* monoclinic Mg$_2$VI$_6$ in C2/m, no. 12, nanosheet, layer number N = 1: r2SCAN+rVV10 formation energy -1.31 eV per atom
* LaCu2P2 in P4/nmm: DFT-HSE06 (remark: doubtful: it includes the strain energy of another functional's geometry) formation energy -0.81 eV per atom
* monoclinic NbWS$_2$Se$_2$ in C2/m, no. 12: r2SCAN+SOC (remark: doubtful: it includes the strain energy of another functional's geometry) formation energy -0.92 eV per atom
* monoclinic Ga$_5$AlP$_4$As$_2$ in Pm, no. 6: N12 (remark: doubtful: it includes the strain energy of another functional's geometry) formation energy -0.40 eV per atom
* orthorhombic LaCuHf$_2$N$_4$ in Cmcm, no. 63: SOGGA formation energy -1.49 eV per atom
* beta′-TiCu$_4$: DFT-r2SCAN (remark: doubtful: it includes the strain energy of another functional's geometry) formation energy -0.08 eV per atom; vs expt.: TiCu4 (Pnma): formation enthalpy = -27.65 kJ/mol (calorimetry)
* cubic PtSbTe in P2$_1$3, no. 198: DFT-HSE06 (remark: doubtful: it includes the strain energy of another functional's geometry) formation energy -0.50 eV per atom
* orthorhombic PtSnSe in Pca2$_1$, no. 29: DFT (LDA) (remark: doubtful: it includes the strain energy of another functional's geometry) formation energy -0.56 eV per atom
* Cu5In in Cmmm: r2SCAN+SOC formation energy 0.02 eV per atom
* cubic Fe$_4$Co$_8$InGa$_3$ in Pm$\bar{3}$m, no. 221: DFT-PBEsol formation energy -0.14 eV per atom
* monoclinic CuCd$_2$GaTe$_2$S$_2$ in C2, no. 5: PET-OMat-S (machine-learned potential) formation energy -0.45 eV per atom
* monoclinic Mo$_6$MnFeAl$_4$C$_4$ in Cm, no. 8: PET-OMat-S (machine-learned potential) formation energy -0.19 eV per atom
* orthorhombic Sr$_2$SnO$_4$ (strontium orthostannate) in Cmce, no. 64: DFT-PBEsol formation energy -2.48 eV per atom
* trigonal Au$_2$Cu$_2$Sn$_3$Bi in P3m1, no. 156: DFT-PBEsol formation energy -0.10 eV per atom
* orthorhombic IrB$_2$ (iridium diboride) in Pmmn, no. 59: MACE-MPA-0 (machine-learned potential) (remark: doubtful: it relaxed to a cell whose proportions differ from the given one's by over 8%) formation energy -0.14 eV per atom
* Sb6SSe3Te5 in Cm, sheet, 1 layer: r2SCAN+D4 formation energy -0.14 eV per atom